Calculated properties

compound  symmetry  system  functional  remark  result  experiment
rock-salt TaC  Fm-3m  Al substituting for Ta, 6.25% Al  r2SCAN  -  average DOS within approximately ±0.4 eV of the Fermi level 0.311 states/eV per atom  -
Zn4SiGeO8  I-4, tetragonal  -  SevenNet-0 (machine-learned potential)  -  polycrystalline shear wave velocity 2.871 km/s; Debye temperature from elastic constants 417.4 K  -
Mg2Zn2S3Te  P3m1, trigonal  neutral Mg vacancy defect (next to 1 S and 3 Te), 32-atom cell  PBEsol  doubtful  total magnetic moment per cell 0.220 μ_B; maximum site-projected spin moment 0.026 μ_B  -
PdAgO2  C2/m  neutral Pd vacancy (4-fold site), 24-atom cell  PBEsol  doubtful: the moment doesn't fit the electron count, so bands are partly filled on this k-mesh  theoretical widest DOS gap near the Fermi level EF 0.249 eV; theoretical electronic gap between occupied and empty levels 0.000 eV  -
In3AlGa3P2As5  Cm, monoclinic  -  MACE-MPA-0 (machine-learned potential)  -  enthalpy of formation -0.3 eV per atom  -
WTe2  -  Se substituting for Te in a sheet, 7.14% Se  HSE06  -  theoretical widest DOS gap near the Fermi level EF 1.565 eV; theoretical electronic gap between occupied and empty levels 1.565 eV  -
Pd3Au3Cu2  Immm  (100) surface, 5.9 Å film  vdW-DF3-opt2  doubtful: it includes the strain energy of another functional's geometry  surface energy σ 1.7 J m⁻²  -
Ti3Zn2O  P4_132, cubic  -  HSE06  -  Poisson's ratio from the Hill-averaged bulk and shear moduli 0.248  -
Ti6C2O  P4_2/mnm, tetragonal  (001) surface plane, 13.7 Å film  PBEsol  -  average DOS within approximately ±0.2 eV of the Fermi level 0.776 states/eV per atom  -
Ni2MoGe3  Pmc2_1, orthorhombic  Bi at the Ge position (next to 4 Mo and 2 Ni), 1 in 12  r2SCAN+SOC  -  average DOS within approximately ±0.4 eV of the Fermi level 0.339 states/eV per atom  -
Cd3S2Te  P3m1, trigonal  (11-20) surface plane, 8.5 Å film  HISS+SOC  -  theoretical minimum direct energy gap 2.398 eV  -
Ti2Ru  Cmcm, orthorhombic  (010) surface plane, 6.6 Å film  r2SCAN+D3(BJ)-ATM  -  surface energy σ 2.8 J m⁻²  -
RhNi3  I4/mmm, tetragonal  (100) surface plane, 3.5 Å film  PBEsol  -  theoretical band gap 0.0 eV  -
ScTa2Ru  Immm  -  r2SCAN  -  volume per atom 17 Å^3/atom  -
Mg3Zn5S8  P3m1, trigonal  -  HSE06  -  theoretical widest DOS gap near the Fermi level EF 3.519 eV; theoretical electronic gap between occupied and empty levels 3.519 eV  -
Cd3Hg3S5Te  P3m1, trigonal  Ga at the Hg position (site 3 of 3), 1 in 9  r2SCAN  -  theoretical electronic gap between occupied and empty levels 0.000 eV  -
MnAuCu6  P-6m2, hexagonal  neutral Mn-on-Cu antisite defect (site 1 of 2), 24-atom cell, from the pure elements  r2SCAN  not the ground state  formation enthalpy 0.1 eV  -
MgCd3S3Se  P3m1, trigonal  (11-20) surface plane, 10.4 Å film  HSE06  -  ionization energy 6.5 eV  -
Nb4NiInC2  P-6m2, hexagonal  neutral In-on-Nb antisite defect (site 2 of 2), 32-atom cell  OFR2  -  average DOS within approximately ±0.4 eV of the Fermi level 0.523 states/eV per atom  -
Au4Ag3Al  P4/mmm, tetragonal  -  PET-OMat-S (machine-learned potential)  -  enthalpy of formation -0.2 eV per atom  -
Sr2In2O5  C2/m, monoclinic  (100) surface plane, 19.2 Å film  SevenNet-0 (machine-learned potential)  -  surface energy σ 0.5 J m⁻²  -
Cu2HgSnSe4  Amm2, orthorhombic  -  HSE06  -  average DOS within approximately ±0.4 eV of the Fermi level 0.169 states/eV per atom  -
Au3Ge2  P-1, triclinic  (010) surface plane, 15.8 Å film  LDA  doubtful: it includes the strain energy of another functional's geometry  surface energy σ 1.0 J m⁻²  -
InGaTe3  Cc, monoclinic  -  PET-OMat-S+D3(BJ) (machine-learned potential)  -  volume per atom 33 Å^3/atom  -
Sb5Se5S2  C2/m, monoclinic  -  HSEsol  -  average DOS within approximately ±0.4 eV of the Fermi level 0.267 states/eV per atom  -
VMoB2  Pmc21  -  PBEsol  -  bulk modulus B0 310 GPa  -
Nb2AsP  Pc, monoclinic  -  PBEsol  doubtful: the k-points may have missed a band edge, or a crossing of bands  theoretical electronic gap between occupied and empty levels 0.120 eV  -
Sc5Pd4Au  P4/mmm, tetragonal  (101) surface plane, 12.8 Å film  r2SCAN+SOC  -  theoretical band gap 0.0 eV  -
NpAs  Fm-3m  -  PET-OMat-S (machine-learned potential)  -  volume per atom 25 Å^3/atom  volume 24.67 Å³/atom (diffraction)
LiZrCu2Au2  Imm2  -  PBEsol  doubtful: the cell and its end members may not have kept one structure  enthalpy of mixing ΔH_mix from the F-43m end members LiZrCu4 and LiZrAu4 -75.50 meV atom⁻¹  -
BaNiO3  P6_3mc, hexagonal  (11-20) surface plane, 11.2 Å film  OFR2  -  ionization energy 4.7 eV  -
coesite (SiO2)  -  vanadium at the Si position (site 2 of 2), 1 in 8  HSE06  -  theoretical widest DOS gap near the Fermi level EF 2.941 eV; theoretical electronic gap between occupied and empty levels 2.941 eV; total magnetic moment per cell 1 μ_B; maximum site-projected spin moment 0.789 μ_B  undoped SiO2 (amorphous, fused silica): band gap 9.0 eV (298 K)